Simulation summary

Task: estimate the HSE06 result for Ag₂NiAu in P4/mmm, No. 123 (pressurized to 3 GPa).
Answer: atomic volume 15 Å^3/atom

In experiments on unstrained TaCo2 (Fd-3m), the volume is 12.59 Å³/atom (diffraction).
Q: What does SevenNet-l3i5 (machine-learned potential) give for C14 TaCo₂ in P6₃/mmc, No. 194 (+4.5% [11-20] uniaxial strain)?
A: The atomic volume is 13 Å^3/atom.

Task: estimate the MACE-MPA-0 (machine-learned potential) result for Fe3GaTl2 in P4/mmm.
Answer: atomic volume 17 Å^3/atom

Q: What does HSE12s give for Pt₃Fe₃Cu₂ in Cmmm, No. 65?
A: The atomic volume is 14 Å^3/atom.

Q: What does BEEF-vdW give for Bi4Se3Te3 in R3m?
A: The atomic volume is 34 Å^3/atom.

Task: estimate the r²SCAN-L result for RhAgIr₆ in P4/mmm, No. 123.
Answer: atomic volume 15 Å^3/atom

Q: What does r2SCAN give for Li₂HgGeS₂Se₂ in Fmm2, No. 42?
A: The atomic volume is 23 Å^3/atom.

Q: What does GFN1-xTB (tight binding) give for Ga3BP4 in I-42m (at 6 GPa)?
A: The atomic volume is 18 Å^3/atom.

Q: What does r2SCAN give for CrPd₅Te in P4/mmm, No. 123?
A: The atomic volume is 17 Å^3/atom.

Task: estimate the PBEsol result for PdNi2InSb in P3m1 (+3% biaxial strain in the (0001) plane).
Answer: atomic volume 17 Å^3/atom

Q: What does r2SCAN give for ordered CdS₀.₅Se₀.₅ in R-3m, No. 166?
A: The atomic volume is 22 Å^3/atom.

Q: What does LDA give for Bi₂Se₂S in R3m, No. 160?
A: The atomic volume is 26 Å^3/atom.

Q: What does rVV10 give for C₄H₈N₂S₄ in C2/m, No. 12?
A: The atomic volume is 14 Å^3/atom.

Q: What does SevenNet-l3i5+D3(BJ) (machine-learned potential) give for BaSrY₂O₅ in P-1, No. 2 (P-1 atomic arrangement with 100% mixed pairs)?
A: The atomic volume is 17 Å^3/atom.

Q: What does PET-MAD-S 1.6 (machine-learned potential) give for InTlF₆ in P-3, No. 147 (remark: doubtful: it relaxed to a cell whose proportions differ from the given one's by over 8%)?
A: The atomic volume is 15 Å^3/atom.

Task: estimate the PBEsol result for ordered Zr₀.₅Ti₂.₅S₄ in Cmmm, No. 65.
Answer: atomic volume 16 Å^3/atom

Experiment gives C3H20N4O10 (Fmm2) a volume of 8.10 Å³/atom (diffraction).
Task: estimate the PET-OMat-S+D3(BJ) (machine-learned potential) result for C3H20N4O10 in Fmm2.
Answer: atomic volume 8 Å^3/atom

Q: What does rev-vdW-DF2 give for ordered Zr₀.₂₅Ti₀.₇₅Se₃ in Cm, No. 8?
A: The atomic volume is 22 Å^3/atom.

Q: What does MS0 give for Pt2In in P63/mmc (+1% biaxial strain in the (0001) plane)?
A: The atomic volume is 17 Å^3/atom.

Task: estimate the HSE06 result for ZnGaF₅ in Immm, No. 71 (-3% [100] uniaxial strain).
Answer: atomic volume 13 Å^3/atom

Q: What does r2SCAN give for InB3N4 in Amm2?
A: The atomic volume is 10 Å^3/atom.

Task: estimate the PBEsol result for TiCuAgF₈ in P3m1, No. 156 (pressurized to 4 GPa) (remark: doubtful).
Answer: atomic volume 12 Å^3/atom

Q: What does r2SCAN give for AgTlO₂ in R-3m, No. 166 (+3.6% (11-20) biaxial strain)?
A: The atomic volume is 17 Å^3/atom.

Q: What does HSE06 give for ScTi2B6 in P6/mmm?
A: The atomic volume is 9 Å^3/atom.

Task: estimate the rev-vdW-DF2 result for SeBr₃ in Cm, No. 8.
Answer: atomic volume 31 Å^3/atom

Task: estimate the PBEsol result for GeSn₆C in R3m, No. 160.
Answer: atomic volume 29 Å^3/atom

Q: What does PBEsol give for Mo₃As in Pm-3n, No. 223?
A: The atomic volume is 15 Å^3/atom.

Q: What does mBEEF give for AsP in C2/m, No. 12 (pressurized to 0.5 GPa) (remark: doubtful: it relaxed to a cell whose proportions differ from the given one's by over 8%)?
A: The atomic volume is 25 Å^3/atom.

Q: What does r²SCAN+rVV10 give for MnPtO₄ in C2/m, No. 12?
A: The atomic volume is 11 Å^3/atom.

Q: What does rev-vdW-DF2 give for ordered Ta₀.₂₅Nb₀.₇₅S₂ in Imm2, No. 44 (pressurized to 3 GPa)?
A: The atomic volume is 18 Å^3/atom.

Task: estimate the r2SCAN result for ZrSiS₄ in I4₁/amd, No. 141.
Answer: atomic volume 21 Å^3/atom

Task: estimate the SOGGA11 result for Y₄P₃Bi in Pm-3m, No. 221.
Answer: atomic volume 26 Å^3/atom